Simulation summary

PET-MAD-S 1.6 (machine-learned potential) predicts that ordered Si2.5Ge0.5P4 (space group Cc, no. 9) has a volume of 20.9 Å³/atom.
DFT (PBEsol) gives ordered Hf0.5Zr0.5Mo2N3 (space group P312, no. 149) (ε_biax = -1% in the (0001) plane) a density of states within about 0.4 eV of the Fermi level of 0.309 states/eV per atom, an energy relative to the unstrained cell of 4.336 meV/atom and a mean in-plane stress, positive in tension of -6.750 GPa.
DFT-LDA gives indium metal (In) (space group Pm-3m, no. 221) (remark: doubtful) a mean Fermi velocity of 14.02 10⁵ m/s.
MACE-MPA-0 (machine-learned potential) gives Sr2ZrTiO6 (space group P4mm) a volume of 13.7 Å³/atom.
HSE06 hybrid DFT gives O7RhSr3Zr (space group I4mm, no. 107) a theoretical band gap of 0.00 eV.
DFT (PBEsol) predicts that CdHgPBr (space group Pmm2) (at 4 GPa) has a lattice constant a of 4.372 Å, a lattice constant b of 4.436 Å, a lattice constant c of 5.468 Å, a density of 6.638 g/cm³, a mean distance to the nearest neighbour of 2.486 Å and a shortest distance from Cd to its first shell of neighbours of 2.444 Å.
MACE-MPA-0 (machine-learned potential) predicts that GaO3Sc (space group R-3c, no. 167) (same cell size and shape as InScO3) (remark: without LO-TO splitting) has a top optical phonon of 572 cm-1.
SevenNet-0 (machine-learned potential) predicts that ordered Nb0.5Ta0.5Co2 (space group F-43m, no. 216) has a longitudinal speed of sound in a polycrystal of 5.042 km/s, a transverse speed of sound in a polycrystal of 2.230 km/s and an elastic Debye temperature of 320.7 K.
DFT (PBEsol) predicts that Si4Ti3W (space group Pmm2, no. 25) (+1% biaxial strain in (010), no Poisson relaxation) has a density of states within about 0.2 eV of the Fermi level of 0.508 states/eV per atom, an energy relative to the unstrained cell of 2.979 meV/atom and a mean in-plane stress, positive in tension of 3.166 GPa.
DFT (PBEsol) gives a sheet of ordered GeS0.5Se0.5 (in-plane ε_xx = ε_yy = +2%) an energy relative to the unstrained cell of 5.485 meV/atom and a mean in-plane stress, positive in tension of 1.217 N/m.
r2SCAN meta-GGA gives C6Si5Ta (space group P3m1, no. 156) (ε_biax = -1.6% in the (11-20) plane) a strain normal to the (11-20) plane of 0.680 %.
HSE06@PBE gives a sheet of BiInSb4Te9 (remark: doubtful: the k-points may have missed a band edge, or a crossing of bands) an ionization energy of 5.14 eV.
PET-OMAD-S (machine-learned potential) predicts that ordered In0.6Al0.4As0.8Sb0.2 (space group Cm, no. 8) has an elastic Debye temperature of 256.9 K.
PBE+D3(BJ) predicts that GaSb3STe2Se3 (space group Cm) has a volume of 27.2 Å³/atom.
DFT (PBE) gives As2CuY (space group P4/nmm, no. 129) a volume of 18.9 Å³/atom. As measured, it has a volume of 18.67 Å³/atom (293 K, diffraction).
PBE+D3(BJ) gives Br8SbV (space group P2, no. 3) (ε_biax = -1.5% in the (010) plane) (remark: doubtful: the gap is so narrow that the bands may be inverted) a hole mass (harmonic mean over directions) of 0.631 m_e.